Simulation summary

* InNa₅S₄ (space group P4̄2₁c, no. 114): r2SCAN calculated direct band gap 2.76 eV
* Fe₂NiLiO₄ (space group P1, no. 1): r²SCAN+U calculated direct band gap 0.70 eV
* PdAg₂O₂ (space group Immm, no. 71): HSE06 calculated direct band gap 2.24 eV
* ordered CsSn₀.₅Ge₀.₅Br₃ (space group R3m, no. 160): HSE06 calculated direct band gap 1.04 eV [measured: CsSn0.5Ge0.5Br3 (alloy, Pm-3m): band gap = 1.9 eV (diffuse reflectance)]